Crystal  Space group  Case  measured  Method  Remark  Result
α-cristobalite silica  -  -  volume 14.36 Å³/atom (301 K, diffraction)  SevenNet-0 (machine-learned potential)  -  volume per atom 15.4 A^3/atom
Sr2CaMgF8 (strontium calcium magnesium fluoride)  I4/mmm, no. 139  -  -  HSE03  doubtful: it includes the strain energy of another functional's geometry  enthalpy of mixing ΔH_mix from the P4/mmm end members SrCaF4 and SrMgF4 4.103 meV/atom
TiMnO3 (titanium manganese oxide)  R3c, no. 161  -  -  PBEsol  -  theoretical max. energy gap near EF 0.835 eV; theoretical energy gap between occupied and unoccupied states 0.835 eV
Hg2InGa3Se8 (mercury indium gallium selenide)  C2, no. 5  -  -  mBJ  -  theoretical band gap 1.76 eV
ScInSi2O7  C2, no. 5  neutral oxygen-site vacancy (site 3 of 4), relative to the pure elements, supercell of 33 atoms  -  r²SCAN  -  ΔEf 5.67 eV
PbSnSTe  R3m, no. 160  -  -  PBEsol  -  lowest zone-center optical phonon frequency (negative if imaginary) 35.31 cm⁻¹
tolbachite (copper(II) chloride)  -  two-dimensional (2D) nanosheet, 2 layers thick  -  SevenNet-0+D3(BJ) (machine-learned potential)  -  cleavage energy Ecl 0.21 J m⁻²
ThPt2Si2 (thorium platinum silicide)  P4/nmm, no. 129  (100) face, film 8.5 angstroms in thickness  -  r²SCAN  -  mean density of states in a window of roughly ±0.2 eV centred on EF 0.539 states/eV per atom
HfTa2Si6  C222  -  -  PET-MAD-S 1.6 (machine-learned potential)  -  shear modulus (VRH average) 125.1 GPa; Hill-averaged Young's modulus 297.2 GPa; Poisson's ratio (Hill) 0.188; polycrystalline longitudinal sound velocity 6.068 km s⁻¹; transverse wave speed cT in a polycrystalline solid 3.761 km s⁻¹; elastic Debye temperature θD 502.9 K
cotunnite-type CaH2  Pnma  (010) surface, 5.3 Å film  -  RPBE  -  E_vac − E_VBM 4.25 eV
Sn5Si3  P-43m  -  -  r²SCAN  -  shear modulus (VRH average) 36.37 GPa; Hill-averaged Young's modulus 89.90 GPa; frequency of the highest optical mode at Γ in the computed cell 333.1 cm⁻¹; alloy formation energy referenced to the Fd-3m phases of silicon and tin 142.2 meV/atom
Al3Ga3Sb2As4  P3m1  -  -  PET-OMAD-S (machine-learned potential)  -  shear modulus (VRH average) 33.25 GPa; Hill-averaged Young's modulus 83.89 GPa; c11 107.2 GPa; c12 35.95 GPa; c13 30.70 GPa; c33 118.9 GPa
GeSiO4  P2_1, no. 4  (001) face, film 21.4 angstroms in thickness  -  PBE  -  theoretical band gap 2.58 eV
In5P2AsSb2  R3m, no. 160  (11-20) face, film 4.4 angstroms in thickness  -  PBEsol  -  theoretical lowest direct bandgap 1.603 eV
SrSiN2  P2_1/c, no. 14  (010) face, film 3.6 angstroms in thickness  -  PBE  -  E_vac − E_VBM 3.19 eV
W2MoGe2Si4  Cm, no. 8  neutral silicon-on-tungsten antisite defect (next to 10 Si), 27-atom supercell  -  PBEsol  -  mean density of states in a window of roughly ±0.4 eV centred on EF 0.311 states/eV per atom
ScYAlN3 (scandium yttrium aluminum nitride)  P3m1, no. 156  (11-20) face, film 4.7 angstroms in thickness  -  LDA  -  CBM depth below vacuum 3.12 eV
In3GaAl2P6 (indium gallium aluminum phosphide)  P1, no. 1  -  -  PET-OMAD-S (machine-learned potential)  -  volume per atom 22.7 A^3/atom
Fe2Co2PdPtMnNi  R3m, no. 160  -  -  r2SCAN+rVV10  doubtful: it includes the strain energy of another functional's geometry  enthalpy of mixing ΔH_mix from the R3m end members Fe2Co2PdPtNi2 and Fe2Co2PdPtMn2 9.358 meV/atom
HfZrS2Te2  -  neutral zirconium-on-hafnium antisite defect in a sheet, 36-atom supercell  -  PBE  doubtful: the result may have an error that comes from the set-up or the analysis  mean radial displacement of the defect's first coordination shell (positive outward) 0.039 Å
β-yttrium disilicate  C2/m, no. 12  (110) face, film 10.7 angstroms in thickness  -  SevenNet-l3i5 (machine-learned potential)  -  surface formation energy 0.94 J m⁻²
AgCrSSe  R3m, no. 160  antimony-on-selenium substitution, 1 of 7 replaced  -  PBE  -  theoretical max. energy gap near EF 0.316 eV; theoretical energy gap between occupied and unoccupied states 0.000 eV
TaWS4 (tantalum tungsten sulfide)  Pmma, no. 51  -  -  optB88-vdW  doubtful: it includes the strain energy of another functional's geometry  ΔEf -1.13 eV per atom
vacancy-ordered double perovskite cesium hexachlorostannate  Fm-3m, no. 225  (111) face, film 6.2 angstroms in thickness  -  PBEsol+D3(BJ)  doubtful: it includes the strain energy of another functional's geometry  surface formation energy 0.18 J m⁻²
CdSiSeTe2  R3m, no. 160  two-dimensional (2D) nanosheet, 2 layers thick  -  LDA  -  cleavage energy Ecl 0.21 J m⁻²
zircon-type ZrSiO4  -  -  -  MACE-MPA-0+D3(BJ) (machine-learned potential)  -  frequency of the highest optical mode at Γ in the computed cell 957.5 cm⁻¹
h-tungsten trioxide  P6/mmm, no. 191  -  WO3 (P21/c): smallest direct gap 3.5 eV (direct optical gap, photoelectrochemical)  HSE06@PBE  -  theoretical lowest direct bandgap 2.939 eV
cubic barium ruthenate  -  -  saturation moment per atom 0.16 μB (3C cubic perovskite)  r²SCAN  -  magnetization M 0.45 μ_B/atom
SiTe2  I-42d  -  -  PBE0@PBE  -  theoretical lowest direct bandgap 2.545 eV
CSi3  P3  -  -  GFN1-xTB (tight binding)  -  volume per atom 15.9 A^3/atom
Nb3Te4  P63/m  (0001) surface, 9.1 Å film  -  PBE  -  surface formation energy 0.83 J m⁻²
body-centered cubic molybdenum  -  -  -  LDA  -  mean density of states in a window of roughly ±0.2 eV centred on EF 0.598 states/eV per atom; average band velocity magnitude at EF 7.952 10⁵ m/s